We ran DFT-PBEsol on orthorhombic Nb3W3Zn4 (Amm2) (under biaxial strain of -3.6% in the (010) plane, other dimensions fixed) and found that its electronic DOS in a window of about ±0.2 eV centered on the Fermi energy is 0.397 states/eV per atom.
When cubic Mg2SiO4 (Fd-3m) (uniaxial strain ε = +1% along [001]) is calculated with rigid-ion Morse (force field), the E_strain is 0.661 meV atom⁻¹ and the uniaxial stress σ (positive in tension) is 2.168 GPa.
When LaCu2InO4 (C2/m) (+2% biaxial strain in the (001) plane) is calculated with DFT-PBE (remark: without LO-TO splitting), the ω_max(Γ) is 601 1/cm.
We ran rev-vdW-DF2 on trigonal CoI2 (P-3m1) and found that its cell volume per atom is 26.7 Å3/atom.
When LiAgS (F-43m) is calculated with DFT-PBEsol, the incompressibility is 62 GPa.
We ran mBJ on Pb2P2S7 (C2) (-0.5% uniaxial strain along [001]) and found that its calculated band gap is 2.47 eV.
We ran DFT-PBEsol on SnGe5Se6 (Pm) (-0.5% biaxial strain in the (001) plane) and found that its E_strain is 0.475 meV atom⁻¹ and its average in-plane stress (tensile positive) is -0.697 GPa.
We ran GW (G₀W₀@PBEsol) on In2SeS (P-3m1) and found that its calculated min. direct gap is 1.154 eV.
We ran DFT-PBEsol on monoclinic Sc3InAl2N6 (Cm) and found that its m_e* is 0.49 m0.
We ran DFT-PBEsol on rhombohedral CdCO3 (R-3c) (at the lattice parameters of FeCO3) and found that its calculated band gap is 3.57 eV.
When hexagonal RuIr (P-6m2) (biaxially strained by -0.5% in the (10-10) plane) is calculated with DFT-PBEsol, the c lattice constant is 4.285 Å, the theoretical density is 17.93 g/cm³, the average distance from each atom to its closest neighbor is 2.650 Å, the minimum distance from Ir to its nearest neighbors is 2.650 Å, the largest Ir–ligand distance in the first coordination shell is 2.711 Å and the strain perpendicular to the (10-10) plane is 0.317 %.
We ran GW (G₀W₀@PBE) on monoclinic SnPtS4 (P2/m) (biaxially strained by +1% in the (100) plane) and found that its calculated min. direct gap is 1.693 eV.
When tetragonal Sr2ZrNbO6 (P4/mmm) (at 2 gigapascals) is calculated with DFT-PBE, the cell volume per atom is 13.8 Å3/atom.
When RuCuAl2 (P4/mmm) is calculated with DFT-PBE, the lowest zone-centre optic mode frequency (negative when imaginary) is 135.6 1/cm.
When unstrained Te (P3221) is measured, the highest zone-centre phonon is 141 cm⁻¹ (Raman at room temperature). When trigonal Te (uniaxial strain ε = +0.8% along [1-100]) is calculated with DFT-PBEsol (remark: without LO-TO splitting), the ω_max(Γ) is 126 1/cm.
We ran MACE-MPA-0 (machine-learned potential) on rhombohedral TiTaNb2N4 (R-3m) (remark: without LO-TO splitting) and found that its ω_max(Γ) is 529 1/cm.
When ζ-Mn2N (Pbcn) (+2.4% uniaxial strain along [001]) is calculated with DFT (LDA), the magnetic moment is 1.15 μ_B/atom.
We ran revTPSS on orthorhombic CoGe2 (Cmce) (remark: doubtful: it includes the strain energy of another functional's geometry) and found that its heat of formation is -0.27 eV atom⁻¹.
When monoclinic Ni4GeSi3 (Pm) (biaxially strained by -1.2% in the (010) plane) is calculated with SevenNet-l3i5 (machine-learned potential), the cell volume per atom is 12.4 Å3/atom.
We ran DFT-PBEsol on trigonal InGaP2 (P3m1) (uniaxial strain ε = +1% along [11-20]) and found that its unit-cell edge length a is 3.988 Å, its c lattice constant is 13.18 Å, its theoretical density is 4.481 g/cm³, its average distance from each atom to its closest neighbor is 2.421 Å, its minimum distance from P to its nearest neighbors is 2.358 Å and its largest P–ligand distance in the first coordination shell is 2.548 Å.
We ran DFT-PBEsol on monoclinic CuIn4AuSn4 (C2) and found that its calculated band gap is 0.00 eV.
We ran DFT-PBE on HfTiO4 (P21) (-1% uniaxial strain along [100]) and found that its largest Ti–ligand distance in the first coordination shell is 2.242 Å and its average transverse strain is 0.237 %.
We ran DFT-PBEsol on tetragonal TiRuIrAl (P4mm) (uniaxial strain ε = +3% along [001]) and found that its calculated band gap is 0.00 eV.
Experiment gives Rh (Fm-3m) a bulk modulus of 266.5 GPa (300 K). When Rh (Fm-3m) is calculated with MACE-MPA-0 (machine-learned potential), the incompressibility is 298 GPa.